1. PdMgLiSb (F-43m): r2SCAN formation energy -0.5 eV per atom
2. Pb8MnZr7O24 (Pm-3m): r2SCANh formation energy -2.5 eV per atom
3. CaYO4 (Cm): r2SCAN formation energy -2.6 eV per atom
4. MoTiN2 (Pmmn): r2SCAN formation energy -1.2 eV per atom
5. Mo3KSe3 (P6_3/m): r2SCAN formation energy -0.8 eV per atom
6. Hg3Tl2Te4 (C2/c): r2SCANh formation energy -0.3 eV per atom
7. Ni7B3 (P63mc): r2SCAN+rVV10 formation energy -0.3 eV per atom
8. Ga15AgSe40 (P1): r2SCAN+rVV10 formation energy -0.4 eV per atom
9. Fe4Si (I4/m): r2SCAN formation energy -0.1 eV per atom
10. Rh2TbSi2 (I4/mmm): r2SCAN formation energy -1.2 eV per atom
11. Zr2PSe2 (R-3m): r2SCAN+D4 formation energy -1.6 eV per atom
12. Ag16Cd7NiSi8O32 (C2): r2SCAN formation energy -1.5 eV per atom
13. Mo2Zn3O9 (P2_1/m): HSE06 formation energy -1.8 eV per atom
14. ZrPdF6 (R-3): r2SCAN formation energy -3.0 eV per atom
15. In2Hg3Se6 (C2): HSEsol formation energy -0.5 eV per atom
16. YAG (Al5Y3O12): PBEsol formation energy -3.3 eV per atom; vs measured: formation enthalpy = -3.719 eV/atom (298 K, calorimetry)